DFT results

When NbAlMg2S6 (R3, No. 146) is calculated with PET-OMat-S (machine-learned potential) (remark: without LO-TO splitting), the top zone-centre optical mode is 384 cm^-1.

When In2CS (P3m1) (+1% biaxial strain in the (0001) plane) is calculated with DFT-PBEsol, the average volume per atom is 21 Å3/atom.

We ran HSE06@PBE on ordered LiNb0.5Ta0.5O3 (R3, No. 146) (lattice parameters set to Li2NbBiO6 values) and found that its computed bandgap is 6.0 eV.

We ran PBEsol+D3(BJ) on SnCuIn (I4/mmm, No. 139) and found that its average volume per atom is 20 Å3/atom.

We ran DFT (r2SCAN) on ordered Sn0.5Si0.5O2 (P-3m1, No. 164) (remark: doubtful) and found that its direction-averaged hole mass mh (harmonic mean) is 2.347 m₀.

Experiment gives SnZnO3 (R-3) an optical gap of 3.7 eV (at an unstated temperature, by optical absorption). When ilmenite-type SnZnO3 (R-3, No. 148) is calculated with PBE0@PBE, the computed direct band gap is 4.258 eV.

We ran DFT (r2SCAN) on CsCl-type LiPd (Pm-3m, No. 221) (+1% biaxial strain parallel to (001)) (remark: without LO-TO splitting) and found that its top zone-centre optical mode is 384 cm^-1.

When Sn2GeSe6 (P-31m, No. 162) is calculated with DFT (LDA), the min. optical phonon freq. at Γ (imag. as negative) is 48.40 cm^-1.

We ran DFT (r2SCAN) on Co3Rh (Pm-3m, No. 221) and found that its DOS within ~0.2 eV of EF is 0.777 states/eV per atom, its avg. Fermi velocity vF is 4.112 10⁵ m/s, its spin polarisation in the vicinity of the Fermi level is -62.87 % and its maximum spin magnetic moment on a single atom is 2.061 μB.

When CuSr2O3 (Immm, No. 71) (+1% biaxial strain parallel to (001)) is calculated with DFT-PBEsol, the first-shell Sr bond distance (max.) is 2.653 Å and the lattice strain perpendicular to the (001) planes is -0.599 %.

We ran DFT-PBEsol on ordered CdIn0.5Ga1.5O4 (R-3m, No. 166) and found that its enthalpy of formation is -1.7 eV atom⁻¹.

When Al3CoTaTi (Amm2, No. 38) is calculated with DFT-PBE (remark: doubtful: it includes the strain energy of another functional's geometry), the enthalpy of formation is -0.3 eV atom⁻¹.

Measurements on unstrained Al3Y (hexagonal, high-temperature) find a density of 3.6 g/cm³. Measurements on unstrained Al3Y (P63/mmc) find a = 6.276, c = 4.582 Å. When D019 Al3Y (-2.4% biaxial strain parallel to (0001)) is calculated with DFT-PBEsol, the cell length a is 6.081 Å, the unit-cell parameter c is 4.641 Å, the ρ_calc is 3.796 g cm⁻³, the average nearest-neighbor distance is 2.814 Å, the shortest center-to-vertex distance in the Al coordination polyhedron is 2.747 Å and the first-shell Al bond distance (max.) is 3.334 Å.

We ran DFT (LDA) on a 2D slab of Mo2VTaSe8 and found that its DOS within ~0.2 eV of EF is 0.665 states/eV per atom and its maximum spin magnetic moment on a single atom is 0.000 μB.

In the lab, ZrSSe (alloy, P-3m1) shows a band gap of 1.32 eV (optical absorption). When ZrSSe (P63mc) is calculated with DFT (LDA), the computed bandgap is 0.0 eV.

When ordered W0.25Mo0.75S2 (Pmm2, No. 25) (+2.4% biaxial strain parallel to (010)) is calculated with PET-OMat-S+D3(BJ) (machine-learned potential), the average volume per atom is 18 Å3/atom.

We ran HSE06@PBE on InGa2AlO6 (R3) (-0.5% biaxial strain in the (0001) plane) and found that its computed direct band gap is 4.156 eV.

We ran DFT (r2SCAN) on PbGe7 (Pmm2, No. 25) and found that its DOS within ~0.2 eV of EF is 0.043 states/eV per atom.

When a 2D slab of ZrHf2Se6 is calculated with DFT-PBEsol, the enthalpy of formation is -1.3 eV atom⁻¹.

When hexagonal GeSb4Te7 is calculated with rev-vdW-DF2 (remark: doubtful: the gap is so narrow that the bands may be crossed or inverted), the computed direct band gap is 0.103 eV.

When NiCoRuSi6 (P3m1, No. 156) is calculated with optB88-vdW (remark: doubtful: it includes the strain energy of another functional's geometry), the enthalpy of formation is -0.3 eV atom⁻¹.

When Nb2CSi (Pmmn, No. 59) (under 16 GPa) is calculated with MS2, the DOS within ~0.2 eV of EF is 0.495 states/eV per atom.

We ran PET-MAD-S 1.6 (machine-learned potential) on Ga2Sr (P6/mmm, No. 191) and found that its average volume per atom is 25 Å3/atom.

When SrAlSi (P-6m2) is calculated with DFT-PBEsol, the enthalpy of formation is -0.4 eV atom⁻¹.